Simulation summary

| formula | symmetry | case | functional | remark | result | lab value |
|---|---|---|---|---|---|---|
| Sc₄AsSe₃ | Cmmm, #65 | uniaxial strain ε = +3% along [010] | r2SCAN meta-GGA | - | lattice constant a 7.737 Å; lattice constant b 11.29 Å; lattice constant c 3.847 Å; density 4.858 g/cm³; mean distance to the nearest neighbour 2.706 Å; shortest distance from Se to its first shell of neighbours 2.731 Å | - |
| Ti₂N₂S | Cmc2₁, #36 | - | r2SCAN meta-GGA | - | lattice constant a 11.41 Å; lattice constant b 5.934 Å; lattice constant c 5.331 Å; density 2.868 g/cm³; mean distance to the nearest neighbour 1.975 Å; shortest distance from Ti to its first shell of neighbours 1.897 Å | - |
| ordered TiGe₀.₄Si₀.₆ | P2/m, #10 | under 1.5 GPa | r2SCAN meta-GGA | - | lattice constant a 6.733 Å; lattice constant b 2.772 Å; lattice constant c 8.138 Å; density 5.291 g/cm³; mean distance to the nearest neighbour 2.700 Å; shortest distance from Ge to its first shell of neighbours 2.724 Å | - |
| antifluorite Mg₂C | - | uniaxial strain ε = -1% along [111] | HSE06 hybrid DFT | - | lattice constant a 5.403 Å; density 2.554 g/cm³; mean distance to the nearest neighbour 2.319 Å; shortest distance from C to its first shell of neighbours 2.319 Å; longest distance from C to its first shell of neighbours 2.346 Å; mean transverse strain 0.245 % | unstrained Mg2C (cubic, Fm-3m): density = 2.503 g/cm³ |
| SbTeSe₄ | C2/c, #15 | biaxial ε_∥ = -0.75%, (001) plane | r2SCAN+D3(BJ) | - | lattice constant a 13.33 Å; lattice constant b 7.716 Å; lattice constant c 12.64 Å; density 5.871 g/cm³; mean distance to the nearest neighbour 2.786 Å; shortest distance from Te to its first shell of neighbours 2.786 Å | - |
| I | I4/mmm, #139 | under 6 GPa | r2SCAN+D3(BJ) | - | lattice constant a 3.112 Å; lattice constant c 6.516 Å; density 6.678 g/cm³; mean distance to the nearest neighbour 3.112 Å; shortest distance from I to its first shell of neighbours 3.112 Å; longest distance from I to its first shell of neighbours 3.112 Å | I (Cmce) at ambient pressure: density = 4.95 g/cm³ (printed as specific gravity) |
| C₂₀H₁₆Cl₄Cu₄As₄ | P1̄, #2 | - | r2SCAN+D3(BJ) | doubtful: two programs disagree under rVV10 | lattice constant a 7.557 Å | - |
| InGaZnO₄ | R3m, #160 | - | HSE06 hybrid DFT | - | lattice constant a 3.315 Å; lattice constant c 25.85 Å; density 6.356 g/cm³; mean distance to the nearest neighbour 1.987 Å; shortest distance from O to its first shell of neighbours 1.914 Å; longest distance from O to its first shell of neighbours 2.191 Å | InGaZnO4 (amorphous): density = 5.9 g/cm³ (film, X-ray reflectivity) |
| Al₇As₄Sb₃ | R3, #146 | - | HSE06 hybrid DFT | - | lattice constant a 11.01 Å; lattice constant c 10.20 Å; density 3.972 g/cm³; mean distance to the nearest neighbour 2.509 Å; shortest distance from Sb to its first shell of neighbours 2.638 Å; longest distance from Sb to its first shell of neighbours 2.658 Å | - |
| RbCdSbCl6 | P312 | +2.4% biaxial strain in the (0001) plane | HSE06 hybrid DFT | - | lattice constant a 7.101 Å; lattice constant c 7.011 Å; density 2.887 g/cm³; mean distance to the nearest neighbour 2.748 Å; shortest distance from Cl to its first shell of neighbours 2.671 Å; longest distance from Cl to its first shell of neighbours 2.673 Å | - |
| C₂₀H₂₀F₆O₄PS₁₂ | P1̄, #2 | under 1 GPa | r2SCAN+D3(BJ) | - | lattice constant a 5.491 Å; lattice constant b 8.635 Å; density 2.045 g/cm³; mean distance to the nearest neighbour 1.324 Å; shortest distance from O to its first shell of neighbours 1.391 Å; longest distance from O to its first shell of neighbours 1.439 Å | C20H20F6O4PS12 (P-1): a = 5.781, b = 9.22, c = 15.784 Å (single crystal, 293 K, single-crystal X-ray diffraction, on the paper's own axes) |
| Co₂PdFe₄ | I4mm, #107 | biaxial ε_∥ = +1.6%, (110) plane | r2SCAN meta-GGA | - | lattice constant a 2.850 Å; lattice constant c 21.21 Å; density 8.636 g/cm³; mean distance to the nearest neighbour 2.458 Å; shortest distance from Fe to its first shell of neighbours 2.402 Å; longest distance from Fe to its first shell of neighbours 2.967 Å | - |
| AgCrP₂S₆ | P2/c, #13 | - | r2SCAN+rVV10 | not the ground state | lattice constant a 6.762 Å; lattice constant b 10.56 Å; lattice constant c 5.914 Å; density 3.388 g/cm³; mean distance to the nearest neighbour 2.121 Å; β of the conventional cell 106.0 ° | a = 6.747, b = 10.633, c = 5.886 Å (single crystal, 300 K, single-crystal X-ray diffraction, on the paper's own axes) |
| HfZrTi2S4Se4 | C2/m | at 1 GPa | r2SCAN+D3(BJ) | - | lattice constant a 11.72 Å; lattice constant b 7.144 Å; lattice constant c 8.479 Å; density 5.182 g/cm³; mean distance to the nearest neighbour 2.498 Å; shortest distance from Se to its first shell of neighbours 2.557 Å | - |
| Zr3O | P6322 | -0.5% biaxial strain in the (0001) plane | r2SCAN meta-GGA | - | lattice constant a 5.624 Å; lattice constant c 5.217 Å; density 6.733 g/cm³; mean distance to the nearest neighbour 2.270 Å; shortest distance from O to its first shell of neighbours 2.270 Å; longest distance from O to its first shell of neighbours 2.270 Å | Zr3O (P6322): a = 5.617, c = 5.185 Å (powder, doped, neutron diffraction) |
| LaAlTeSe | Pm | -1.5% uniaxial strain along [010] | HSE06 hybrid DFT | - | lattice constant a 4.399 Å; lattice constant b 12.71 Å; lattice constant c 6.146 Å; density 5.750 g/cm³; mean distance to the nearest neighbour 2.724 Å; shortest distance from Se to its first shell of neighbours 2.473 Å | - |
| MgCu₂SiS₄ | Pmn2₁, #31 | biaxial ε_∥ = +1.5%, (100) plane | HSE06 hybrid DFT | - | lattice constant a 7.459 Å; lattice constant b 6.562 Å; lattice constant c 6.288 Å; density 3.321 g/cm³; mean distance to the nearest neighbour 2.227 Å; shortest distance from Mg to its first shell of neighbours 2.443 Å | MgCu2SiS4 (Pmn21): a = 7.563, b = 6.448, c = 6.179 Å (single crystal, single-crystal X-ray diffraction, on the paper's own axes); unstrained MgCu2SiS4 (orthorhombic, Pmn21): density = 3.392 g/cm³ (from X-ray cell) |
| Ti₄GaC₃ MAX phase | - | biaxial ε_∥ = +1%, (0001) plane | r2SCAN meta-GGA | - | lattice constant a 3.114 Å; lattice constant c 23.08 Å; density 5.092 g/cm³; mean distance to the nearest neighbour 2.204 Å; shortest distance from Ga to its first shell of neighbours 2.827 Å; longest distance from Ga to its first shell of neighbours 3.114 Å | unstrained Ti4GaC3 (P63/mmc): a = 3.069, c = 23.44 Å (single crystal, single-crystal X-ray diffraction) |
| SrAg₂BiF₈ | P1̄, #2 | - | r2SCAN meta-GGA | - | lattice constant a 4.066 Å; lattice constant b 5.598 Å; lattice constant c 8.000 Å; density 6.086 g/cm³; mean distance to the nearest neighbour 2.285 Å | - |
| Mg₃GaSn₄ | Pmmm, #47 | - | r2SCAN meta-GGA | - | lattice constant a 4.311 Å; lattice constant b 4.501 Å; lattice constant c 9.570 Å; density 5.522 g/cm³; mean distance to the nearest neighbour 3.117 Å | - |
| C₆H₁₆Cu₂N₂O₁₂ | P1̄, #2 | - | r2SCAN+D3(BJ) | doubtful: two programs disagree under rVV10 | lattice constant a 6.766 Å; lattice constant c 7.844 Å | - |
| C₁₄H₁₄N₄O₆ | P1̄, #2 | under 4.5 GPa | r2SCAN+D3(BJ) | - | lattice constant a 3.319 Å; lattice constant b 7.205 Å; lattice constant c 12.12 Å; density 1.948 g/cm³; mean distance to the nearest neighbour 1.130 Å; shortest distance from H to its first shell of neighbours 1.017 Å | C14H14N4O6 (P-1): a = 3.671, b = 7.603, c = 12.478 Å (single crystal, 100 K, single-crystal X-ray diffraction, on the paper's own axes) |
| AlGa₃Te₃Se | Cm, #8 | biaxial ε_∥ = +0.5%, (001) plane | HSE06+D3 | - | lattice constant a 6.948 Å; lattice constant b 4.016 Å; lattice constant c 17.03 Å; density 4.878 g/cm³; mean distance to the nearest neighbour 2.541 Å; shortest distance from Ga to its first shell of neighbours 2.443 Å | - |
| HNiS₂ | Pmn2₁, #31 | - | r2SCAN+rVV10 | - | lattice constant a 3.289 Å; lattice constant b 7.207 Å; lattice constant c 4.841 Å; density 3.584 g/cm³; mean distance to the nearest neighbour 1.789 Å | - |